DFT results

AlIn2LuS6 [R3] by DD-PBE0 -> calculated Eg 2.46 eV
Nb3V2Cr [Cmmm], +3.6% biaxial strain in the (001) plane, other dimensions held by optB88-vdW -> DOS within ~0.2 eV of EF 1.535 states/eV per atom
osmium monoboride (OsB) [Immm] by r²SCAN -> electrical resistivity at 300 K 9.5 micro-ohm cm
CdMg2Se5Zn2 [R3m], (0001) biaxial strain, ε = +1% by LAK -> calculated Eg 2.10 eV
PbZn2HgSe2Te2 [Cm] by LDA -> me* 0.39 mₑ
manganese tungstate (MnWO4) [P-1], at the lattice parameters of CuWO4 by HISS -> highest spin magnetic moment among all atomic sites 4.329 μ_B [measured: MnWO4 (P2/c): ordered moment = 4.6 μB (for Mn, at a low temperature, by neutron powder diffraction, on a polycrystal)]
B3V2 [Cmcm], (001) biaxial strain, ε = +2% by MACE-MPA-0 (machine-learned potential) (remark: without LO-TO splitting) -> highest-frequency Γ mode without LO–TO splitting 909 1/cm
ScCu2In [Fm-3m], on the lattice of GdCu2In by HSE06 -> calculated Eg 0.00 eV
NiZn8 [I4/mmm] by r²SCAN -> lowest optical phonon frequency at Γ (imaginary shown as negative) 104.7 1/cm
I7PbScSn [Cm] by HSE06 -> calculated Eg 2.54 eV
rhombohedral tungsten disulfide, under uniaxial strain of -0.8% in the [1-100] direction by GFN1-xTB (tight binding) (remark: doubtful: it relaxed to a cell whose proportions differ from the given one's by over 8%) -> strain-induced change in total energy 0.674 meV per atom, uniaxial stress (tension positive) -1.614 GPa
AgPt7 [Fm-3m] by MS2 (remark: doubtful: it includes the strain energy of another functional's geometry) -> formation energy 0.00 eV per atom
SnSiO4 [Pmmm] by HSE06 -> calculated direct band gap 3.835 eV
Rb2MoI4Br2 [I4/mmm] by PBEsol+DMFT -> calculated Eg 0.00 eV
calcium silicon nitride (CaSiN2) [I-42d] by PBEsol -> bulk modulus B 143 GPa
germanium carbide (GeC) [R3m] by PBEsol -> calculated direct band gap 3.219 eV
Li2STe3Tl2 [C2] by r²SCAN -> volume 31.4 Å3/atom
La4O4STe [Cmmm], (100) biaxial strain, ε = +0.8% by r²SCAN -> lattice constant a 5.711 Å, lattice constant b 13.01 Å, lattice constant c 5.783 Å, calculated density 6.023 g/cm^3, average nearest-neighbour interatomic distance 2.601 Å, shortest bond length from La to its first coordination sphere 2.376 Å
KLi2RbSe2 [P4mm], (110) biaxial strain, ε = +3% by PBEsol+D3(BJ) -> volume 24.6 Å3/atom
B4NbV4 [I4/m], at the lattice parameters of V4NbC4 by r2SCAN+SOC -> DOS within ~0.2 eV of EF 0.432 states/eV per atom
C2NbTiW2 [Pm], at the lattice parameters of TiTa2NbC2 by r²SCAN -> average nearest-neighbour interatomic distance 2.136 Å, mean distance between the tungsten site and the 3 closest atoms 2.132 Å
HfZrTa2Ge2 [I4mm] by PBEsol -> lowest optical phonon frequency at Γ (imaginary shown as negative) 99.55 1/cm
Ti2Pt2GePb [R3m] by LDA -> me* 0.64 mₑ
BrCs2I3Sn [Immm] by r²SCAN (remark: doubtful: two programs disagree under PBEsol) -> ε∞ (isotropic average) 4.822, orientationally averaged refractive index in the long-wavelength limit 2.196
Ag2BaS2 [I4_1/amd] by HSE06 -> calculated direct band gap 3.170 eV
Pt3VY2 [R-3m] by PBEsol -> bulk modulus B 164 GPa
GdPd2In [Fm-3m], +2% biaxial strain in the (001) plane by BEEF-vdW -> lowest optical phonon frequency at Γ (imaginary shown as negative) 66.06 1/cm
scandium dioxide (ScO2) [P-1], under uniaxial strain of +2% in the [001] direction by HSE06 -> DOS within ~0.2 eV of EF 0.119 states/eV per atom, strain-induced change in total energy 1.497 meV per atom, uniaxial stress (tension positive) 1.679 GPa
I6MgRbSb [P312], at 4 GPa by HSE06 -> calculated Eg 2.83 eV
BaPtSbGe2 [Fmm2] by PET-OMAD-S (machine-learned potential) -> highest zone-center phonon frequency of the computed cell 221.6 1/cm
AuCaGe [P-6m2] by optB86b-vdW+U -> DOS within ~0.2 eV of EF 0.316 states/eV per atom, mean Fermi velocity ⟨vF⟩ 7.035 10⁵ m/s
AgAu2LaZn2 [P-3m1] by r²SCAN -> ab-plane electron-phonon resistivity at room temperature 22.05 micro-ohm cm, e-ph resistivity at room temperature (I ∥ c) 50.98 micro-ohm cm, EPC constant λ 0.677, average distance an electron travels between collisions at room temperature 5.372 nm